{"formula": "V2Ni3P2O14", "sg": "P-1", "xc": "PBE+U", "volume [Å³ per atom]": 12.0}
{"formula": "FeMnAs", "sg": "#189", "xc": "PBEsol", "magnetic moment [μB per atom]": 1.47}
{"formula": "NiAgF₄", "sg": "#65", "xc": "LDA", "lowest optical phonon at the zone centre (negative if imaginary) [cm⁻¹]": -44.67}
{"formula": "wurtzite zinc(II) sulfide", "sg": "#186", "case": "[112̄0] axis strained uniaxially by -3%", "xc": "PBEsol", "static dielectric constant": 8.7, "measured": "unstrained ZnS (phase not stated): static permittivity = 8.7"}
{"formula": "Si₅C₄Ge", "sg": "#8", "case": "[100] axis strained uniaxially by +1%", "xc": "PBE", "density of states within about 0.2 eV of the Fermi level [states/eV per atom]": 0.100, "energy relative to the unstrained cell [meV/atom]": 1.319, "uniaxial stress, positive in tension [GPa]": 3.381}
{"formula": "GaIn₄ScN₆", "sg": "#156", "case": "+0.5% equibiaxial strain in (0001)", "xc": "LDA", "volume [Å³ per atom]": 14.3}
{"formula": "ZrSi₅N₈", "sg": "#6", "xc": "GFN1-xTB (tight binding)", "hole mass (harmonic mean over directions) [m_e]": 2.100, "shear modulus (Hill average) [GPa]": 52.44, "Young's modulus (Hill average) [GPa]": 141.2, "Poisson's ratio (Hill average)": 0.346, "longitudinal speed of sound in a polycrystal [km/s]": 8.109}
{"formula": "Sn5S2Se2Te", "sg": "Imm2", "case": "-0.75% biaxial strain in the (010) plane", "xc": "PBEsol", "energy relative to the unstrained cell [meV/atom]": 1.350, "mean in-plane stress, positive in tension [GPa]": -1.116}
{"formula": "Mo₂WNbSe₈", "sg": "#187", "xc": "rVV10", "formation energy [eV per atom]": -0.60}
{"formula": "Ga₂SeS", "sg": "#187", "xc": "LDA", "calculated band gap [eV]": 0.79}
{"formula": "YAlN2", "sg": "R-3m", "xc": "PET-MAD-S 1.6 (machine-learned potential)", "elastic constant C44 [GPa]": 115.3, "Poisson's ratio (Hill average)": 0.264, "longitudinal speed of sound in a polycrystal [km/s]": 7.895, "transverse speed of sound in a polycrystal [km/s]": 4.470, "elastic Debye temperature [K]": 658.0}
{"formula": "antifluorite disodium selenide", "sg": "#225", "xc": "LDA", "bulk modulus [GPa]": 29}
{"formula": "BiSnMn", "sg": "#69", "xc": "LDA", "density of states within about 0.2 eV of the Fermi level [states/eV per atom]": 0.609, "spin polarisation near the Fermi level [%]": -15.76, "shear modulus (Hill average) [GPa]": 29.67, "Young's modulus (Hill average) [GPa]": 76.80, "largest spin moment on one atom [μB]": 3.340, "Poisson's ratio (Hill average)": 0.294}
{"formula": "zirconium(I) chloride", "sg": "#166", "xc": "LDA", "formation energy [eV per atom]": -1.52, "measured": "formation enthalpy = -63 kcal/mol (single crystal, 298.15 K)"}
{"formula": "orthorhombic chromium orthovanadate", "xc": "PBE+U", "largest spin moment on one atom [μB]": 2.821, "measured": "ordered moment = 2.1 μB (CrVO4 type, for Cr, neutron diffraction)"}
{"formula": "high quartz (silicon dioxide)", "xc": "WC", "calculated smallest direct gap [eV]": 5.959, "measured": "SiO2 (P42/mnm): optical gap = 8.75 eV (single crystal, 290 K, optical absorption threshold)"}
{"formula": "MoRe₂O₉", "sg": "#123", "xc": "PET-OMat-S (machine-learned potential)", "lowest optical phonon at the zone centre (negative if imaginary) [cm⁻¹]": -61.22}
{"formula": "aluminum trichloride", "case": "ultrathin sheet, ε_biax = +1% in plane", "xc": "r2SCAN", "calculated smallest direct gap [eV]": 6.357}
{"formula": "InFe₂Sb", "sg": "#187", "xc": "PBE", "remark": "doubtful: it includes the strain energy of another functional's geometry", "formation energy [eV per atom]": 0.07}
{"formula": "VNbTaSi₆", "sg": "#3", "xc": "LDA", "remark": "doubtful: it includes the strain energy of another functional's geometry", "formation energy [eV per atom]": -0.56}
{"formula": "ZnAl2SiO6", "sg": "I4/m", "xc": "r2SCAN+D3(BJ)", "formation energy [eV per atom]": -2.15}
{"formula": "PTaO₄", "sg": "#65", "xc": "MACE-MPA-0+D3(BJ) (machine-learned potential)", "shear modulus (Hill average) [GPa]": 85.04, "Young's modulus (Hill average) [GPa]": 218.2, "Poisson's ratio (Hill average)": 0.283, "longitudinal speed of sound in a polycrystal [km/s]": 6.061, "transverse speed of sound in a polycrystal [km/s]": 3.334, "elastic Debye temperature [K]": 513.9}
{"formula": "SnMg₂SiN₄", "sg": "#82", "case": "+2% equibiaxial strain in (001)", "xc": "TPSS", "electron effective mass [electron masses]": 0.25}
{"formula": "ZnCa₄O₅", "sg": "#139", "case": "[001] axis strained uniaxially by +1.6%", "xc": "r2SCAN", "electron effective mass [electron masses]": 0.48}
{"formula": "ruthenium disulphide", "sg": "#58", "xc": "PBEsol", "formation energy [eV per atom]": -0.68, "measured": "RuS2 (Pa-3): formation enthalpy = -47 kcal/mol (298 K)"}
{"formula": "NaLuSSe", "sg": "#109", "case": "+1.5% axial strain along [110] at fixed cross-section", "xc": "PBE+rVV10L", "calculated smallest direct gap [eV]": 1.943}
{"formula": "TaWAl6", "sg": "P-6m2", "xc": "PET-OMat-S (machine-learned potential)", "formation energy [eV per atom]": -0.07}
{"formula": "ZnBeSeTe", "sg": "#25", "case": "+2.4% equibiaxial strain in (100)", "xc": "PET-MAD-S 1.6+D3(BJ) (machine-learned potential)", "energy relative to the unstrained cell [meV/atom]": 4.696, "mean in-plane stress, positive in tension [GPa]": 1.278}
{"formula": "cubic perovskite GeTiO₃", "xc": "PBE", "lowest optical phonon at the zone centre (negative if imaginary) [cm⁻¹]": -236.5}
{"formula": "CoCuSi2", "sg": "Pmn21", "xc": "PET-OMat-S (machine-learned potential)", "remark": "doubtful: it relaxed to a cell whose proportions differ from the given one's by over 8%; without LO-TO splitting", "highest zone-center phonon [cm⁻¹]": 398}
{"formula": "Hf3TiSe8", "sg": "P-4m2", "xc": "HSEsol", "calculated band gap [eV]": 0.70}
{"formula": "B20 CoGe", "sg": "P213", "xc": "PBEsol", "longitudinal speed of sound in a polycrystal [km/s]": 5.738, "transverse speed of sound in a polycrystal [km/s]": 3.096, "elastic Debye temperature [K]": 450.5, "measured": "Debye temperature = 403 K (calorimetric, T^3 term of the low-temperature heat capacity)"}